First-principles data

With SevenNet-0+D3(BJ) (machine-learned potential), we obtain for RbLi3S2 in C2/m (remark: without LO-TO splitting) an ω$_{max}$(Γ) of 454 cm⁻¹.
Calculations on ScAuGa in P-6m2 with revTPSS yield an electronic density of states near the Fermi level (within about 0.2 eV) of 0.647 states/eV per atom and a mean Fermi velocity ⟨v$_{F}$⟩ of 4.618 10⁵ m/s.
With DFT (PBEsol), we obtain for Mg$_{3}$S$_{2}$Se$_{4}$Zn$_{3}$ in P3m1 an average electron effective mass of 0.15 m0.
With DFT (PBEsol), we obtain for PtZn$_{8}$ in I4/mmm a volume of 13.8 Å^3/atom.
Calculations on BiLi$_{9}$Sb$_{2}$ in Immm (biaxial ε$_{∥}$ = +1.5%, (001) plane) with DFT-LDA (remark: doubtful) yield an average electron effective mass of 0.37 m0.
With DFT (PBEsol), we obtain for B2 RhSc in Pm-3m a volume of 16.2 Å^3/atom. Measurements on it find a volume of 16.45 Å³/atom (diffraction).
With HSE03, we obtain for AlCu$_{2}$Nb in P6$_{3}$/mmc an electronic density of states near the Fermi level (within about 0.2 eV) of 0.231 states/eV per atom.
With DFT (PBEsol), we obtain for AlBaBr$_{6}$ in Fm-3m a volume of 44.3 Å^3/atom.
Calculations on ScNiBi2 in P4/nmm (at 0.5 GPa) with r2SCAN meta-GGA yield a ΔV/V$_{0}$ of -0.672 %.
With DFT (PBEsol), we obtain for Hg4SrAs2 in R-3m a formation energy from the elements of -0.22 eV atom⁻¹.
Calculations on C$_{51}$H$_{33}$Cl$_{3}$O$_{4}$S$_{4}$ in P1 (at 2 gigapascals) with HSE06+D3 yield a computed minimum vertical band gap of 3.432 eV and a directionally averaged hole effective mass (harmonic mean) of 3.690 m0.
With r2SCAN meta-GGA, we obtain for MgRuIn in Amm2 a formation energy from the elements of -0.10 eV atom⁻¹.
With PET-MAD-S 1.6 (machine-learned potential), we obtain for B$_{2}$S$_{4}$Sr in Cccm a minimum optical phonon frequency ω$_{min}$ at the Γ point (imaginary modes negative) of 81.18 cm⁻¹.
Calculations on C$_{5}$H$_{7}$N$_{3}$O$_{3}$ in P2$_{1}$/c (at 4 gigapascals) with HSE06+D3(BJ) yield a computed minimum vertical band gap of 3.058 eV.
Calculations on ordered Cd$_{0.75}$Hg$_{0.25}$S in R-3m with DFT (PBEsol) yield an electronic density of states near the Fermi level (within about 0.2 eV) of 0.285 states/eV per atom.
With PET-MAD-S 1.6 (machine-learned potential), we obtain for Ge$_{3}$NbRu$_{4}$ in Pmmm a volume of 14.3 Å^3/atom.
With DD-r²SCANH, we obtain for rocksalt thallium chloride in Fm-3m (biaxial ε$_{∥}$ = +2%, (110) plane) a computed minimum vertical band gap of 3.713 eV. As measured, unstrained TlCl (CsCl structure, Pm-3m) has a smallest direct gap of 3.41 eV (4.2 K, X6+ to X6-).
Calculations on Mo$_{3}$Ti$_{5}$ in P4/mmm (uniaxially strained by -0.75% along [001]) with r2SCAN meta-GGA yield an average Poisson strain of 0.266 %.
With MS2, we obtain for CdAlPTe in R3m an average electron effective mass of 0.15 m0.
With mBEEF, we obtain for LaAlTa2O8 in I-4 an average electron effective mass of 1.57 m0.
Calculations on Sn3Ge2Si7 in P3m1 (+1% biaxial strain in the (11-20) plane) with r2SCAN meta-GGA yield a volume of 24.4 Å^3/atom.
Calculations on C$_{13}$H$_{16}$Ru in P-1 with vdW-DF3-opt2 (remark: doubtful: the cell isn't fully relaxed) yield a volume of 8.1 Å^3/atom. Experimentally, it has a volume of 8.54 Å³/atom (100 K, diffraction).
With PET-OMat-S (machine-learned potential), we obtain for LiGaS2 in P-4m2 a volume of 20.2 Å^3/atom. In the lab, LiGaS2 (Pna21) shows a volume of 20.01 Å³/atom (diffraction).
Calculations on F$_{4}$MnZn in P-1 with r²SCAN+rVV10 (remark: not the ground state; doubtful: it includes the strain energy of another functional's geometry) yield a ΔE relative to the Pnc2 configuration of 1.093 meV/atom.
Calculations on CdGaIr$_{2}$ in Fm-3m with r2SCAN meta-GGA yield a formation energy from the elements of -0.06 eV atom⁻¹.
With DFT (PBEsol), we obtain for W$_{3}$Zr$_{5}$ in P4/mmm a formation energy from the elements of 0.16 eV atom⁻¹.
With HSE06 hybrid DFT, we obtain for Al$_{4}$Mo$_{3}$W$_{2}$ in P-3m1 an electronic density of states near the Fermi level (within about 0.2 eV) of 0.569 states/eV per atom.
With PET-OMat-S (machine-learned potential), we obtain for Hf$_{3}$Ir$_{2}$Nb$_{3}$ in Pmm2 a minimum optical phonon frequency ω$_{min}$ at the Γ point (imaginary modes negative) of 68.57 cm⁻¹.
With DFT (PBEsol), we obtain for copper germanium selenide (Cu$_{2}$GeSe$_{3}$) in Fdd2 (at 2 gigapascals) a volume of 20.7 Å^3/atom. Measurements on Cu2GeSe3 (Cc) at ambient pressure find a volume of 21.48 Å³/atom (293 K, diffraction).
With BEEF-vdW, we obtain for InCuTiCl6 in P312 (+1.5% biaxial strain in the (0001) plane, other dimensions held) a computed minimum vertical band gap of 0.517 eV.
With HISS, we obtain for CaInSn in P6$_{3}$/mmc (at 1.5 gigapascals) an electronic density of states near the Fermi level (within about 0.2 eV) of 0.243 states/eV per atom.
With DFT (PBEsol), we obtain for Cu3Au-type Ir$_{3}$Ti (at 6 gigapascals) a volume of 13.8 Å^3/atom. As measured, Ir3Ti (Pm-3m) at ambient pressure has a volume of 14.36 Å³/atom (diffraction).